With r2SCAN meta-GGA, we obtain for Ge substituting for Sb in AuSnSb in F-43m (1 in 8) an a of 6.755 Å, an average distance from the dopant site to its 4 nearest neighbors of 2.784 Å and a volume change per atom of -1.524 %. Experiment gives GdCu2Si2 (I4/mmm) a = 3.999, c = 9.954 Å (ThCr2Si2 type, powder, 300 K, X-ray diffraction). Calculations on GdCu₂Si₂ in I4/mmm with DFT (PBEsol) yield an a of 3.958 Å, a cell parameter along the c axis of 9.866 Å, a density of 7.317 g/cm3, an average distance from each atom to its closest neighbor of 2.492 Å and a minimum distance between any two atoms of 2.349 Å. With r2SCAN meta-GGA, we obtain for In substituting for Cd (site 7 of 7) in Cd7Se5Te2 in R3m (1 in 21) an a of 4.438 Å, a cell parameter along the c axis of 75.92 Å, an average distance from the dopant site to its 4 nearest neighbors of 2.782 Å and a volume change per atom of 0.819 %. Calculations on a thin (112̄0)-oriented layer of LaScSe₂ (thickness ≈ 12 Å, indices referred to the ordered cell) with DFT (PBEsol) yield an a of 6.887 Å, a unit-cell edge length b of 7.151 Å, an average distance from each atom to its closest neighbor of 2.729 Å and a separation of the outermost nuclei along the surface normal of 10.19 Å. Calculations on the point defect Ga_Al in Al₂AsSb in I4̄2d (Ga doping level: 12.5%) with HSE06 hybrid DFT yield an a of 5.929 Å, a cell parameter along the c axis of 11.80 Å, an average distance from the dopant site to its 4 nearest neighbors of 2.566 Å and a volume change per atom of -0.067 %. With DFT (PBEsol), we obtain for Be2CuGaS4 in I-42m an a of 5.046 Å, a cell parameter along the c axis of 10.14 Å, a density of 3.593 g/cm3, an average distance from each atom to its closest neighbor of 2.157 Å and a Be–neighbour distance averaged over the 4 closest atoms of 2.123 Å. Calculations on the point defect S_As (site 2 of 2) in In₂Al₃As₄Sb in I4̄m2 (site fraction 1/12) with r2SCAN meta-GGA yield an a of 4.200 Å, a cell parameter along the c axis of 29.80 Å, an average distance from the dopant site to its 4 nearest neighbors of 2.571 Å and a volume change per atom of 0.068 %. Calculations on GeC in P63/mmc with r2SCAN+rVV10 yield an a of 3.214 Å and a cell parameter along the c axis of 7.196 Å. Measurements on PtTe2 (P-3m1) find a = 4.026, c = 5.221 Å (Cd(OH)2 type, 293 K, X-ray powder diffraction). With r2SCAN meta-GGA, we obtain for PtTe2 in P-3m1 an a of 4.050 Å and a cell parameter along the c axis of 5.460 Å. Calculations on a thin (110)-oriented layer of Ca₅Zn₄Ge (thickness ≈ 10 Å, indices referred to the ordered cell) with DFT (PBEsol) yield an a of 5.058 Å, a unit-cell edge length b of 18.23 Å, an average distance from each atom to its closest neighbor of 2.984 Å and a separation of the outermost nuclei along the surface normal of 8.057 Å. With r2SCAN meta-GGA, we obtain for mercury telluride in P3₂21 an a of 4.683 Å and a cell parameter along the c axis of 10.41 Å. With r2SCAN meta-GGA, we obtain for the point defect Pt_Au in Sc₃NiAu₂ in P4/mmm (site fraction 1/8) an a of 3.283 Å, a cell parameter along the c axis of 10.01 Å, an average distance from the dopant site to its 14 nearest neighbors of 3.066 Å and a volume change per atom of -0.688 %. Calculations on the point defect Ca_Ni in L12 PtNi₃ in Pm3̄m (site fraction 1/24) with DFT (PBEsol) yield an a of 3.636 Å, an average distance from the dopant site to its 12 nearest neighbors of 2.676 Å and a volume change per atom of 2.950 %. When PrRh3B2 (P6/mmm) is measured, a = 5.468, c = 3.108 Å (hexagonal CeCo3B2-type, single crystal, 293 K, single-crystal XRD). With DFT (PBEsol), we obtain for PrRh₃B₂ in P6/mmm (remark: doubtful: the k-mesh, or the interpolation on it, may be too coarse) an a of 5.419 Å and a cell parameter along the c axis of 3.065 Å. Calculations on the point defect Bi_Ca (9-fold site) in Ca₃Mg₂Cu₂As₄ in P3̄m1 (site fraction 1/9) with r2SCAN meta-GGA yield an a of 4.225 Å, a cell parameter along the c axis of 15.29 Å, an average distance from the dopant site to its 9 nearest neighbors of 3.099 Å and a volume change per atom of 0.988 %. Measurements on AgGaP2Se6 (P-31c) find a = 6.375, c = 13.32 Å (diffraction). With r2SCAN+D3(BJ), we obtain for AgGaP₂Se₆ in P3̄1c an a of 6.365 Å and a cell parameter along the c axis of 13.37 Å.